Computed values

| Formula | Symmetry | System | observed | Method | Mean atomic volume [Å3/atom] |
|---|---|---|---|---|---|
| B2 TiFe | - | - | volume = 13.18 Å³/atom (diffraction) | r²SCAN | 12.8 |
| L12 YIn3 | - | - | volume = 24.33 Å³/atom (diffraction) | LDA | 23.0 |
| IrO2 | P42/mnm | at 9 GPa | IrO2 (P42/mnm) at ambient pressure: volume = 10.68 Å³/atom (diffraction) | PET-OMAD-S (machine-learned potential) | 10.2 |
| AlCu | No. 194 | - | AlCu (C2/m): volume = 14.03 Å³/atom (diffraction) | r²SCAN | 13.2 |
| CoAgAl3 | No. 156 | - | - | GGA-PBEsol | 15.1 |
| zinc blende AlP | - | biaxial ε∥ = +2%, (001) plane | - | GGA-PBEsol | 20.8 |
| wurtzite ZnS | P63mc | at 8 GPa | ZnS (P63mc) at ambient pressure: volume = 19.81 Å³/atom (diffraction) | PBE+rVV10L+U | 17.4 |
| TiSiO4 | I-4m2 | - | - | PBEsol+U | 10.1 |
| InTe | No. 225 | biaxial ε∥ = -3%, (111) plane | unstrained InTe (Fm-3m): volume = 29.22 Å³/atom (diffraction) | vdW-DF-C09 | 29.3 |
| B2 ZnAu | Pm-3m | - | volume = 15.58 Å³/atom (diffraction) | GGA-PBEsol | 15.3 |
| CdSe | Fm-3m | - | CdSe (P63mc): volume = 28.05 Å³/atom (diffraction) | GGA-PBEsol | 22.4 |
| A15 Mo3Ga | - | - | volume = 15.11 Å³/atom (300 K, diffraction) | GGA-PBEsol | 14.8 |
| BaMg2Sb2 | No. 164 | biaxial ε∥ = +1.6%, (0001) plane | unstrained BaMg2Sb2 (P-3m1): volume = 31.92 Å³/atom (diffraction) | PET-OMAD-S+D3(BJ) (machine-learned potential) | 30.7 |
| GaAl2PAs2 | No. 156 | - | - | GGA-PBEsol | 22.0 |
| TiAg2In | No. 225 | - | - | PET-OMAD-S (machine-learned potential) | 17.5 |
| TaNbMo | No. 156 | - | - | optB88-vdW | 17.3 |
| fluorite-type LaH2 | No. 225 | at 10 GPa | LaH2 (Fm-3m) at ambient pressure: volume = 15.00 Å³/atom (diffraction) | LDA | 12.7 |
| RuIrAgTi | P3m1 | - | - | PET-MAD-S 1.6 (machine-learned potential) | 15.1 |
| ordered Hf0.5Zr0.25Ti0.25N | No. 99 | - | - | GGA-PBEsol | 11.1 |
| NbAlC | No. 129 | - | - | PET-MAD-S 1.6 (machine-learned potential) | 12.8 |
| AgSn | No. 141 | - | - | LDA | 20.4 |
| ZnO | No. 216 | +1.2% [110] uniaxial strain | unstrained ZnO (P63mc): volume = 11.90 Å³/atom (293 K, diffraction) | LDA | 11.5 |
| HfNb3C4 | No. 221 | - | - | GGA-PBEsol | 11.3 |
| LiMgAs | No. 216 | - | - | LDA+SOC | 18.8 |